C2H12ClNNa2O8P2 (P21/m): theory against experiment

Volume. Calculations give 9.87 Å³/atom with r2SCAN+rVV10. Measurements give 10.29 Å³/atom (298 K, diffraction).